Computed values

With r²SCAN, we obtain for CMoW (Pnc2, #30) (+3% [100] uniaxial strain) an a-axis lattice constant of 5.373 Å, a lattice parameter b of 4.671 Å, a length of lattice vector c of 6.040 Å, a density of 12.79 g/cc, a mean nearest-neighbour distance of 2.106 Å and a min. W–1NN distance of 2.105 Å.

Calculations on ordered Sn0.5Ge0.5Te (R-3m, #166) with GGA-PBEsol yield an a-axis lattice constant of 4.306 Å, a length of lattice vector c of 21.20 Å, a density of 6.534 g/cc and a mean nearest-neighbour distance of 3.014 Å.

With GGA-PBE, we obtain for MgO8SnTa2 (Amm2, #38) (+1% biaxial strain parallel to (010)) an a-axis lattice constant of 6.424 Å, a lattice parameter b of 5.639 Å, a length of lattice vector c of 9.477 Å, a density of 6.123 g/cc, a mean nearest-neighbour distance of 1.934 Å and a min. Ta–1NN distance of 1.838 Å.

With r²SCAN, we obtain for Cr2SbTe (P-6m2, #187) (+1.2% biaxial strain parallel to (0001)) an a-axis lattice constant of 4.105 Å, a length of lattice vector c of 6.206 Å, a density of 6.479 g/cc, a mean nearest-neighbour distance of 2.821 Å, a min. Te–1NN distance of 2.858 Å and a maximum distance from Te to its first-shell neighbors of 2.858 Å.

With r²SCAN, we obtain for GeIrPtSi (Pmn21, #31) an a-axis lattice constant of 3.608 Å, a lattice parameter b of 5.512 Å, a length of lattice vector c of 6.137 Å, a density of 13.28 g/cc and a mean nearest-neighbour distance of 2.436 Å.

With GGA-PBE, we obtain for Nb5P6Ta (Imm2, #44) (-1.2% biaxial strain parallel to (010)) an a-axis lattice constant of 3.300 Å, a lattice parameter b of 10.14 Å, a length of lattice vector c of 11.28 Å, a density of 7.311 g/cc, a mean nearest-neighbour distance of 2.526 Å and a min. Ta–1NN distance of 2.532 Å.

With GGA-PBEsol, we obtain for MnNiSSe (Pmc21) (-0.5% uniaxial strain along [100]) an a-axis lattice constant of 3.706 Å, a lattice parameter b of 5.611 Å, a length of lattice vector c of 6.533 Å, a density of 5.493 g/cc, a mean nearest-neighbour distance of 2.208 Å and a min. Se–1NN distance of 2.348 Å.

Calculations on ordered AlP0.375As0.625 (Pm, #6) (-2.4% [001] uniaxial strain) with GGA-PBEsol yield an a-axis lattice constant of 6.903 Å, a lattice parameter b of 3.974 Å, a length of lattice vector c of 12.82 Å, a density of 3.272 g/cc, a mean nearest-neighbour distance of 2.391 Å and a min. Al–1NN distance of 2.344 Å.

With GGA-PBEsol, we obtain for wurtzite MgO (P63mc, #186) (-1.5% biaxial strain parallel to (11-20)) an a-axis lattice constant of 3.278 Å, a length of lattice vector c of 4.940 Å, a density of 2.867 g/cc, a mean nearest-neighbour distance of 1.965 Å, a min. Mg–1NN distance of 1.965 Å and a maximum distance from Mg to its first-shell neighbors of 1.990 Å. As measured, unstrained MgO (periclase, Fm-3m) has a density of 3.584 g/cm³ (single crystal, 298 K).

Calculations on CHfN3Ti3 (R3m, #160) (-1% biaxial strain parallel to (0001)) with GGA-PBE yield an a-axis lattice constant of 3.055 Å, a length of lattice vector c of 30.23 Å, a density of 7.666 g/cc, a mean nearest-neighbour distance of 2.150 Å, a min. C–1NN distance of 2.141 Å and a maximum distance from C to its first-shell neighbors of 2.230 Å.

Calculations on ordered Ge0.75Si1.25C (Pm, #6) (external pressure of 15 GPa) with GGA-PBE yield an a-axis lattice constant of 4.658 Å, a lattice parameter b of 2.830 Å, a length of lattice vector c of 11.26 Å, a density of 4.553 g/cc, a mean nearest-neighbour distance of 1.886 Å and a min. Si–1NN distance of 1.817 Å.

With PBE+D3(BJ), we obtain for AgSO3 (P21/m) an a-axis lattice constant of 5.153 Å, a lattice parameter b of 6.633 Å, a length of lattice vector c of 7.551 Å, a density of 4.870 g/cc, a mean nearest-neighbour distance of 1.694 Å and a lattice parameter β (conventional cell) of 96.76 °.

Calculations on GeSeSn2Te2 (P3m1, #156) with GGA-PBE yield an a-axis lattice constant of 4.338 Å, a length of lattice vector c of 11.01 Å, a density of 5.961 g/cc and a mean nearest-neighbour distance of 2.948 Å.

With GGA-PBE, we obtain for Mn11Ni6Pr5 (Cmmm, #65) an a-axis lattice constant of 13.43 Å, a lattice parameter b of 14.32 Å and a length of lattice vector c of 4.065 Å.

With GGA-PBE, we obtain for a sheet of Mg2SnBr6 an a-axis lattice constant of 3.997 Å, a lattice parameter b of 21.38 Å, a mean nearest-neighbour distance of 2.735 Å, a thickness between the outermost atoms of 3.279 Å, a min. Br–1NN distance of 2.684 Å and a maximum distance from Br to its first-shell neighbors of 3.012 Å.

With GGA-PBE, we obtain for C6Si5Sn (P3m1, #156) an a-axis lattice constant of 3.177 Å, a length of lattice vector c of 15.68 Å, a density of 4.013 g/cc and a mean nearest-neighbour distance of 1.908 Å.

With PBE+D3(BJ), we obtain for B2Ga2N3P (Pmm2, #25) an a-axis lattice constant of 2.657 Å, a lattice parameter b of 2.881 Å, a length of lattice vector c of 11.54 Å, a density of 4.400 g/cc, a mean nearest-neighbour distance of 1.747 Å and a min. Ga–1NN distance of 1.853 Å.

Calculations on OTaTe (Pmn21, #31) (external pressure of 5 GPa) with GGA-PBEsol yield an a-axis lattice constant of 3.518 Å, a lattice parameter b of 5.226 Å, a length of lattice vector c of 5.542 Å, a density of 10.58 g/cc, a mean nearest-neighbour distance of 2.273 Å and a min. O–1NN distance of 2.032 Å.

Calculations on a free-standing 2D crystal of Br3Cr with GGA-PBE yield an a-axis lattice constant of 6.440 Å, a mean nearest-neighbour distance of 2.520 Å and a thickness between the outermost atoms of 2.876 Å.

Calculations on InGa3O6 (Cm) (-0.5% biaxial strain in the (010) plane) with GGA-PBEsol yield an a-axis lattice constant of 11.41 Å, a lattice parameter b of 3.180 Å, a length of lattice vector c of 6.716 Å, a density of 6.037 g/cc, a mean nearest-neighbour distance of 1.880 Å and a min. Ga–1NN distance of 1.783 Å.

With rVV10, we obtain for GeS (Fm-3m, #225) an a-axis lattice constant of 5.508 Å, a density of 4.161 g/cc, a mean nearest-neighbour distance of 2.754 Å and a minimum distance from Ge to any other atom of 2.754 Å. In experiments on GeS (amorphous), the density is 3.31 g/cm³ (freshly precipitated powder).

Calculations on As2NaSn2 (R-3m, #166) (+0.5% biaxial strain parallel to (0001)) with GGA-PBEsol yield an a-axis lattice constant of 4.024 Å, a length of lattice vector c of 27.41 Å, a density of 5.317 g/cc, a mean nearest-neighbour distance of 2.769 Å, a min. As–1NN distance of 2.692 Å and a maximum distance from As to its first-shell neighbors of 2.692 Å. As measured, unstrained As2NaSn2 (trigonal layered, SnAs bilayers, R-3m) has a = 4.004, c = 27.594 Å (hexagonal setting, powder XRD).

Calculations on CuGaSiO4 (Cc) (+0.5% biaxial strain in the (001) plane) with r²SCAN yield an a-axis lattice constant of 6.050 Å, a lattice parameter b of 10.45 Å, a length of lattice vector c of 5.668 Å, a density of 4.717 g/cc, a mean nearest-neighbour distance of 1.693 Å and a min. Si–1NN distance of 1.595 Å.

With GGA-PBE, we obtain for WN2 (P63/mmc) an a-axis lattice constant of 2.931 Å, a length of lattice vector c of 7.794 Å, a density of 12.13 g/cc and a mean nearest-neighbour distance of 1.640 Å. When WN2 (hexagonal) is measured, the density is 7.7 g/cm³.